First-principles data

Calculations on NaSrHgBi [P4/nmm, no. 129] with phonons at Γ and the response to a field (r2SCAN+rVV10) yield a static relative permittivity supplied to AMSET of 35.5 and an effective polar phonon frequency in energy units of 12 meV. Calculations on MgO2 [Pbca, no. 61] with r²SCAN yield a volumetric mass density of 3.28 g/cc, a signed distance to the hull of all other phases (positive above) of 136 meV atom⁻¹ and an E_coh of 4.32 eV atom⁻¹. Experimentally, MgO2 (Pa-3) has a density of 3.3 g/cm³ and a cohesive energy of 303.6 kcal/mol (single crystal, atomization enthalpy at 298.15 K). With AMSET without the carriers' screening of phonons (r2SCAN's bands fitted to HSE06's, with spin-orbit coupling), we obtain for Ag3AuIn2Ga2Te8 [P-4] a fraction of hole scattering due to polar phonons in the pure crystal at 900 K of 90 %, a thermoelectric power factor (PF) anisotropy ratio, best/worst axis, with hole doping optimized for the best axis (AMSET, T = 900 K) of 1.3, a (S²σ)_max for hole doping along the highest-PF axis (AMSET, T = 900 K) of 17.9 μW/(cm K²), an AMSET-predicted p-type electrical conductivity at a carrier density of 10¹⁹ cm⁻³ and T = 900 K of 42 S/cm and an AMSET carrier mobility at a p-type doping level of 10¹⁹ cm⁻³ and T = 900 K of 26 cm2/V·s. With r²SCAN, we obtain for BaNb2O6 [P4/mmm, no. 123] an average volume per atom of 14.2 Å³ per atom. Measurements on BaNb2O6 (P21/c) find a volume of 13.86 Å³/atom (diffraction). Calculations on Tl2HgS2 [P-1, no. 2] with r2SCAN+rVV10 yield a volumetric mass density of 8.12 g/cc and an E_coh of 2.64 eV atom⁻¹. With r2SCAN+D4, we obtain for TaW2B3 [Cmcm, no. 63] a compression modulus of 345 GPa. With vdW-DF-cx, we obtain for Mg6GeSb [P4/nmm] a formation energy from the elements of -0.20 eV atom⁻¹. Calculations on NaGaBiSb3 [Pnma, no. 62] with r2SCAN+rVV10 yield a signed distance to the hull of all other phases (positive above) of 29 meV atom⁻¹. Calculations on Ba2OSe [Pnma, no. 62] with r2SCAN+rVV10 yield a formation energy from the elements of -2.58 eV atom⁻¹. Calculations on the (102) surface plane of ZnGa2GeP4 [I-4, no. 82] with r²SCAN yield a surface formation energy of 0.91 J/m2. With r²SCAN, we obtain for Ni3Ga4 [Ia-3d, no. 230] a volumetric mass density of 8.29 g/cc, a signed distance to the hull of all other phases (positive above) of 13 meV atom⁻¹, an E_coh of 4.02 eV atom⁻¹ and a DOS at EF of 0.39 per eV per atom. Calculations on Ag3GeF7 [Cm, no. 8] with r²SCAN yield a volumetric mass density of 5.73 g/cc, a signed distance to the hull of all other phases (positive above) of 26 meV atom⁻¹ and an E_coh of 3.56 eV atom⁻¹. With r²SCAN, we obtain for Tl2Pb2Zr2TaNbO12 [Pm, no. 6] a net spin moment of 0.00 μ_B/atom. Calculations on LiBaGa3N4 [P2/m, no. 10] (temperature: 300) with HSE yield a κL along the highest-κL direction (BTE, HSE06, 300 K) of 10.76 W m-1 K-1, a HSE06-BTE average κ_lat at 300 K with no isotope scattering of 5.89 W m-1 K-1, a relative contribution of four-phonon processes to the scattering of heat-carrying modes at 300 K, from the Boltzmann transport equation with HSE06 of 9.0 %, a thermal-conductivity-weighted median phonon mean free path at 300 K from HSE06 BTE calculations of 16.8 nm, an a-axis lattice thermal conductivity at 300 K (BTE, HSE06) of 4.02 W m-1 K-1 and a BTE-calculated LTC along the b axis at 300 K using HSE06 of 10.76 W m-1 K-1. With DD-r2SCANH with spin-orbit coupling, we obtain for Cd2PI [I-42d, no. 122] a minimum direct energy gap less the fundamental gap with the dielectric-dependent hybrid DD-r²SCANH of 0.00 eV. Calculations on LaY2C4 [C2/m] with vdW-DF3-opt2 yield an average volume per atom of 18.1 Å³ per atom. Calculations on Al2CS [P-3m1, no. 164] with HSE06+D3 yield a formation energy from the elements of -0.69 eV atom⁻¹. Calculations on TlBiHfTiO6 [R3m, no. 160] with r²SCAN yield a compression modulus of 105 GPa. Calculations on ScMnCo4Al2 [P4/mmm, no. 123] with GGA-PBEsol yield a rigidity modulus of 100 GPa and an elastic modulus (E) of 255 GPa. Calculations on KZnAlS3 [Cc] with r²SCAN yield a volumetric mass density of 2.64 g/cc, a signed distance to the hull of all other phases (positive above) of 80 meV atom⁻¹ and an E_coh of 3.73 eV atom⁻¹. Calculations on PSe [P21/c, no. 14] with a photodiode's simulation (drift-diffusion, with HSE06's gap and AMSET on r2SCAN's bands) yield a η × f_3dB of 0.00 GHz and a quantum efficiency η at λ = 430 nm of 0.00 %. With r2SCAN's bands fitted to HSE06's (with spin-orbit coupling), we obtain for CdZnSb4 [P41, no. 76] (temperature: 600, bands: hse06, carriers: electrons, doping: 19) an Eg used (HSE06+SOC) of 1.10 eV. With r²SCAN, we obtain for Nb6InSi [Pmna] a spread of SC gap Δ(k) over the FS, r2SCAN of 31 %, a clean-limit coherence length (r2SCAN) of 5 nm, a λL (clean limit, r2SCAN) of 100 nm, a r2SCAN product λ⟨ω²⟩ of EPC constant and mean square phonon frequency of 453 meV² and an Allen-Dynes logarithmic average frequency ωln calculated with the r2SCAN functional of 14.8 meV. Calculations on MgTiIr2 [Fm-3m, no. 225] with r2SCAN with the gap of HSE06, with independent particles yield a k_film(365 nm) of 3.15 and a Re(ñ) of the film at 365 nm of 3.38. With r²SCAN, we obtain for LaHg3P3 [P63/mmc, no. 194] a volumetric mass density of 8.13 g/cc, a signed distance to the hull of all other phases (positive above) of 155 meV atom⁻¹, an E_coh of 2.62 eV atom⁻¹ and a DOS at EF of 0.03 per eV per atom. With r2SCAN0, we obtain for Ca5Hg6O11 [Cmcm, no. 63] an average volume per atom of 20.9 Å³ per atom. Calculations on the (110) surface plane of Ra2CaWO6 [Fm-3m, no. 225] with r2SCAN+U yield a surface formation energy of 1.07 J/m2. With r²SCAN, we obtain for NaLa3O4 [I4132, no. 214] (spin polarization neglected) a volumetric mass density of 6.39 g/cc, an E_coh of 5.94 eV atom⁻¹ and a DOS at EF of 0.359 per eV per atom. Calculations on Mg4MnO5 [I4/m, no. 87] with Boltzmann equation in r2SCAN+U yield a proportion of κ_lat due to intermode phonon tunnelling at 300 K (Boltzmann transport, r²SCAN+U) of 3.19 % and an average phonon linewidth-to-frequency ratio at 300 K from the Boltzmann transport equation with r2SCAN+U of 1.18 %. Calculations on Ba2Nb3O9 [P-3m1, no. 164] with r²SCAN yield a volumetric mass density of 5.89 g/cc, a signed distance to the hull of all other phases (positive above) of 22 meV atom⁻¹, an E_coh of 6.60 eV atom⁻¹ and a DOS at EF of 0.18 per eV per atom. Calculations on MgZnNi3O8 [R-3m] with HSE yield a calculated smallest valence-to-conduction band separation at the same k-point of 2.64 eV, a volumetric mass density of 4.79 g/cc and a signed distance to the hull of all other phases (positive above) of 199 meV atom⁻¹. With r2SCAN+rVV10, we obtain for the (011) surface of CsCdTe2 [P21/c] (remark: perhaps lowered by a distortion) a surface formation energy of 0.19 J/m2.